At the r2SCAN+U level, a (011)-oriented surface of triclinic SrTi4O8 (strontium titanium oxide) (P-1, triclinic) (terminated by half a layer of O, with half a layer of O and Ti beneath, from the bulk band edges) shows a CBM depth below vacuum of 4.33 eV.

According to r2SCAN+rVV10 with HSE06 band edges, N at the Se position in tetragonal AgMg2AlSe4 (silver magnesium aluminum selenide) (I-42m, tetragonal) (remark: further charges may be stable) has a zero-phonon line for electron capture in charge state 0 of 2.17 eV, a Franck–Condon relaxation energy on electron trapping by the 0 charge state of 0.31 eV, an average vibrational quantum for electron capture by a centre of charge 0 of 44 meV, a HR factor S, lower limit (e⁻ capture, charge state 0) of 7.2, a classical barrier for nonradiative electron capture in the 0 charge state of 2.75 eV and a PL peak position for radiative electron capture by the 0 charge state of 1.86 eV.

According to HSE06 hybrid DFT, the O self-interstitial in orthorhombic Na2LuMoO8P (Ibca, orthorhombic) (remark: further charges may be stable) has a transition level ε(2+/1+) measured from the VBM of 0.56 eV, a transition level ε(2+/1+) measured down from the CBM of 5.15 eV, a transition level ε(1+/0) measured from the VBM of 1.51 eV, a transition level ε(1+/0) measured down from the CBM of 4.20 eV, a transition level ε(0/2-) measured from the VBM of 3.58 eV and a transition level ε(0/2-) measured down from the CBM of 2.13 eV.

At the r2SCAN meta-GGA level, a (101)-oriented surface of tetragonal SnF4 (tin fluoride) (I41/amd, tetragonal) (F-terminated, with F and 2 F beneath, from the bulk band edges) shows a CBM depth below vacuum of 6.63 eV.

At the r2SCAN with HSE06 band edges level, La at the Ca position in orthorhombic CaGa2S4 (calcium gallium sulfide) (Fddd, orthorhombic) (at (0.12, 0.12, 0.12), Wyckoff 8a) (remark: further charges may be stable) shows a number of unpaired electrons in the +1 charge state of 0.00 and a number of unpaired electrons in the 0 charge state of 1.

At the HSE06 hybrid DFT level, the (101) tetragonal Ga2SbP surface (I-42d, tetragonal) (Sb-terminated, with Ga beneath, from the bulk band edges) shows a VBM depth below vacuum of 4.70 eV.

At the r2SCAN+rVV10 level, a random solid solution of Bi2S1.125Se1.875 (P1, triclinic) (remark: The cell didn't keep the structure that is given, since its atoms moved up to 1.1 Å from their sites, so its values are those of a distorted form; The semilocal gap was 0.17 eV narrower at other k-points than at the end members' valleys, so the gap is too wide by about that) shows a mixing energy of 11.0 meV per atom, an interaction parameter Ω of 0.078 eV per shared site, a ρ_calc of 6.92 g cm⁻³ and a V/V_Vegard − 1 of 6.4 %.

At the r2SCAN meta-GGA level, a dilute Ru solute in Mo2C (Pbcn) (remark: it replaces Mo) shows a solution energy E_sol at solute saturation of 0.78 eV and a solute misfit volume of -1.4 Å³ per solute atom.

At the r2SCAN+rVV10 level, the (1110) surface of MgCd4Te5 (I-4m2) (ending in MgCd4Te5 over MgCd4Te5) shows an isotropic part of the surface stress tensor (positive for tension) of 0.2 N/m.

At the DD-RSH-CAM level, the Hf self-interstitial in orthorhombic CaHfS3 (calcium hafnium sulfide) (Pnma, orthorhombic) (remark: further charges may be stable) shows a transition level ε(1+/0) measured from the VBM of 2.51 eV and a transition level ε(1+/0) measured down from the CBM of 0.07 eV.

According to r2SCAN meta-GGA, the (001) surface of Sr3Cu2O5 (Immm) (ending in O over Sr, from the bulk band edges) has a CBM depth below vacuum of 1.94 eV.

According to r2SCAN meta-GGA, the (110) tetragonal BeMgSi2P4 surface (I-4, tetragonal) (MgSiP2-terminated, with P beneath and, on the other side, P-terminated, with BeSi beneath) has a mean surface excess energy per unit area of 0.96 J/m^2, a bulk CBM minus lowest unoccupied surface-state energy of 0.47 eV and a mean surface stress (fxx + fyy)/2 (tension positive) of 1.0 N/m.

At the r2SCAN+rVV10 level, a random solid solution of Al0.733Mn0.267Sb (F-43m, cubic) shows a mean abs. μ_spin in Mn spheres of 4.09 μ_B and a mean abs. μ_spin in Sb spheres of 0.07 μ_B.

At the HSE06 hybrid DFT level, La at the Al position neighboring a missing Al atom in α-Al2O3 (R-3c, rhombohedral) (remark: La_Al–v_Al(0) can rearrange into a lower defect; the host may rearrange around La_Al–v_Al(0); La_Al–v_Al can rearrange into a lower defect) shows a transition level ε(0/1-) measured from the VBM of 2.06 eV and a transition level ε(0/1-) measured down from the CBM of 6.05 eV.

As measured, Cu2ZnSnS4 (I-4) has a density of 4.404 g/cm³ (single crystal) and a formation enthalpy of -468 kJ/mol, or -0.606 eV per atom (at 298 K, by reaction calorimetry from simple sulphides). According to r2SCAN meta-GGA, Cu2ZnSnS4 (Pmn21) has an E_hull of 10 meV per atom, an E_coh of 3.61 eV/atom, a ρ_calc of 4.60 g cm⁻³ and a formation enthalpy with spin-orbit coupling of -0.564 eV/atom.

According to HSE06 hybrid DFT, W on Hf's site next to a vacancy of O in monoclinic HfO2 (P21/c) has an association energy ((W_Hf-v_O)^4+ from W_Hf^2+ + v_O^2+, positive = bound) of -0.73 eV, an association energy ((W_Hf-v_O)^3+ from W_Hf^1+ + v_O^2+, positive = bound) of -0.17 eV, an association energy ((W_Hf-v_O)^2+ from W_Hf^0 + v_O^2+, positive = bound) of 0.16 eV, an association energy ((W_Hf-v_O)^1+ from W_Hf^0 + v_O^1+, positive = bound) of 0.55 eV, an association energy ((W_Hf-v_O)^0 from W_Hf^0 + v_O^0, positive = bound) of 0.83 eV and an association energy ((W_Hf-v_O)^1- from W_Hf^1- + v_O^0, positive = bound) of 1.09 eV.

According to r2SCAN with HSE06 band edges, N at the O position in M-TaTbO4 (8f position, fractional coordinates 0.24, 0.47, 0.21, synthesis conditions most favouring the defect) has an E_form (EF at midgap) of 1.39 eV.

According to r2SCAN+U, the (10-14) ilmenite-type MnCoO3 surface (O-terminated, with 2 O beneath) has a surface energy of 1.34 J/m^2.

At the r2SCAN meta-GGA level, interstitial Zr (Zr_i) diffusion in garnet Al5Y3O12 (+4 charge state) (remark: In r2SCAN a form with the displaced host atom further from the guest, or the host further rearranged, lies up to 0.2 eV below the lowest compact form) shows a three-dimensional migration energy of 1.95 eV.

At the DD-RSH-CAM level, a W interstitial defect in cubic GaAs shows a zero-phonon line for electron capture in charge state +2 of 0.98 eV, a Franck–Condon relaxation energy on electron trapping by the +2 charge state of 0.12 eV, an average vibrational quantum for electron capture by a centre of charge +2 of 25 meV, a HR factor S, lower limit (e⁻ capture, charge state +2) of 4.9, a classical barrier for nonradiative electron capture in the +2 charge state of 1.53 eV and a PL peak position for radiative electron capture by the +2 charge state of 0.86 eV.

According to r2SCAN meta-GGA, a (001)-oriented surface of tetragonal SrPt2Sb2 (strontium platinum antimonide) (P4/nmm, tetragonal) (terminated by half a layer of Sr, with Pt beneath) has a workfunction of 2.49 eV.

According to HSE06 hybrid DFT, B at the Ge position in triclinic Ge7Si25 (P1, triclinic) (at (0.87, 0.37, 0.75), Wyckoff 1a) has a transition level ε(0/1-) measured from the VBM of 0.03 eV and a transition level ε(0/1-) measured down from the CBM of 1.03 eV.

At the r2SCAN on a learned potential's paths level, interstitial Sc (Sc_i) diffusion in monoclinic Sc2CoSi2 (scandium cobalt silicide) (C2/m, monoclinic) (path: the easiest that leads in all three directions) shows a 3D migration barrier of 3.74 eV.

According to r2SCAN meta-GGA, the (110) surface of NpH2 (Fm-3m) (ending in half a plane of NpH2 over NpH2) has an isotropic part of the surface stress tensor (positive for tension) of -0.1 N/m.